Computed values

MACE-MPA-0 (machine-learned potential) gives Ni3AlBi [No. 187] (remark: without LO-TO splitting) a top zone-centre optical mode of 287 1/cm.
DFT-PBEsol gives double perovskite Cs2AgInF6 (under uniaxial strain of +1.5% in the [001] direction) a CBM effective mass of 0.42 m₀.
PET-OMat-S (machine-learned potential) gives indium mononitride a lowest zone-centre optic mode frequency (negative when imaginary) of 88.18 1/cm.
DFT (LDA) gives tungsten(IV) sulfide [No. 14] a mean density of states in a window of roughly ±0.4 eV centred on EF of 0.262 states/eV per atom.
DFT-PBE predicts that Pb2TiZrO6 [No. 225] has a formation enthalpy of -2.35 eV atom⁻¹.
MACE-MPA-0 (machine-learned potential) gives MgZnSn2O6 [R3] (+2.4% biaxial strain in the (0001) plane, other dimensions held) an E(ε) − E(0) of 15.66 meV per atom and a mean in-plane stress (negative in compression) of 8.377 GPa.
SevenNet-l3i5 (machine-learned potential) predicts that Au3Ag2In2Sb3 [No. 6] (remark: doubtful: it relaxed to a cell whose proportions differ from the given one's by over 8%; without LO-TO splitting) has a top zone-centre optical mode of 141 1/cm.
MACE-MPA-0 (machine-learned potential) gives nichromite (nickel(II) chromite) (under uniaxial strain of -1.5% in the [001] direction) a mean atomic volume of 10.7 A^3/atom. Measurements on unstrained NiCr2O4 (Fd-3m) find a volume of 10.24 Å³/atom (302 K, diffraction).